Formula & Space group & Case & Functional & Calculated bandgap energy [eV] & observed \\
\hline
InGaAl4P2Sb4 & No. 8 & - & DSH & 1.4 & - \\
monoclinic WMoS$_{4}$ & No. 7 & atomically thin sheet, 2 layers & HSE06+D3 & 2.0 & WMoS4 (alloy, P63/mmc): band gap = 2.2 eV (1 layer, 300 K, scanning tunnelling spectroscopy) \\
Ba2CdSb2 & Cmc21 & (100) surface, 9.7 Å film & HSEsol & 1.1 & - \\
hexagonal Mn$_{4}$AuC$_{2}$As & No. 187 & (11-20) facet, 7.4 Å film & DFT-r2SCAN & 0.0 & - \\
monoclinic Nb$_{4}$W$_{3}$ & No. 8 & (010) facet, 6.4 Å film & DFT-HSE06 & 0.0 & - \\
tetragonal ScZr$_{8}$ & No. 139 & - & DFT-r2SCAN & 0.0 & - \\
Ga & - & (010) film, about 12 Å thick & DFT-HSE06 & 0.0 & - \\
tetragonal Fr$_{5}$HF$_{4}$ & No. 87 & - & DFT-HSE06 & 3.8 & - \\
DyAl & - & (110)-oriented film, about 10 Å thick, with Lu for the outermost Dy & WC & 0.0 & - \\
monoclinic MgRuO$_{4}$ & No. 14 & (001) facet, 5.0 Å film & MS0 & 0.4 & - \\
D03 Ta$_{3}$W & - & (110) facet, 6.9 Å film & DFT-HSE06 & 0.0 & - \\
orthorhombic YFBr$_{2}$ & No. 71 & - & vdW-DF2 & 3.5 & - \\
orthorhombic IrIn$_{3}$ & No. 63 & (010) facet, 9.6 Å film & r2SCAN+D3(BJ)-ATM & 0.0 & bulk IrIn3 (P42/mnm): band gap = 0 eV (metallic, no gap) \\
monoclinic Ca$_{6}$Sc$_{2}$N$_{2}$BiSb$_{3}$ & No. 5 & - & DFT-HSE06 & 0.4 & - \\
tetragonal Ag$_{8}$In & No. 139 & (100) facet, 8.7 Å film & HSEsol & 0.0 & - \\
1T-HfSe$_{2}$ & - & - & HSE06+D3(BJ) & 1.2 & band gap = 1.13 eV (1T octahedral layered) \\